DFT results

Q: What does revPBE+D3 give for zinc-blende ZnSe (space group F-43m)?
A: The ε∞ is 7.03.
Experiment gives it an electronic permittivity of 6.1 (300 K).

Q: What does CAM-B3LYP give for monoclinic Li₂In₂GeS₆ (space group Cc) (structure relaxed at the r²SCAN level)?
A: The calculated E_gap is 5.9 eV.
Experimentally, it has a band gap of 3.45 eV (powder).

Q: What does DFT-r2SCAN give for orthorhombic Ba₅In₄Te₄S₇ (space group Imm2)?
A: The formation energy per atom is -1.6 eV atom⁻¹.

Q: What does SCAN give for orthorhombic antimony selenide (remark: without LO-TO splitting)?
A: The highest Γ-point phonon frequency is 224 cm-1.
In the lab, Sb2Se3 (Pnma) shows a highest zone-centre phonon of 213 cm⁻¹ (at 300 K, by Raman spectroscopy, on a single crystal).

Q: What does PBE+D3 give for orthorhombic Tb₄GaSbS₉ (space group Aea2)?
A: The mean atomic volume is 21 Å³ per atom.
In the lab, it shows a volume of 21.94 Å³/atom (293 K, diffraction).

Task: estimate the optB86b-vdW result for orthorhombic tantalum(V) nitride.
Answer: mean atomic volume 13 Å³ per atom
When it is measured, the volume is 12.73 Å³/atom (diffraction).

Q: What does DFT-PBE give for CdI2-type MgI2 (space group P-3m1)?
A: The formation energy per atom is -1.1 eV atom⁻¹.
Experiment gives it a formation enthalpy of -86 kcal/mol (298 K).

Task: estimate the DFT (LDA) result for monoclinic double perovskite strontium yttrium niobate.
Answer: static dielectric constant κ 29
Experimentally, Sr2YNbO6 (P21/c) has a static permittivity of 32 (ceramic, microwave frequency).

Q: What does DFT-PBE give for orthorhombic SrB₄O₇ (strontium tetraborate) (space group Pmn2₁)?
A: The a-axis lattice constant is 10.826 Å, the lattice constant b is 4.471 Å and the lattice constant c is 4.279 Å.
When SrB4O7 (Pmn21) is measured, a = 10.724, b = 4.447, c = 4.239 Å (diffraction, on the paper's own axes).

Q: What does r2SCAN0 give for D03 Fe₃Ga?
A: The formation energy per atom is -0.1 eV atom⁻¹.

Task: estimate the DFT-PBEsol result for rutile cobalt(II) fluoride (remark: in its own antiferromagnetic order).
Answer: magnetic moment per atom 0.0 μ_B/atom

Task: estimate the rVV10 result for Na3Si17 (space group Fd-3m).
Answer: longitudinal sound speed cl 7.67 km s⁻¹, transverse speed of sound 4.49 km s⁻¹ and Debye temperature 542 K
Experimentally, it has a Debye temperature of 575 K (type-II clathrate, calorimetric, heat capacity).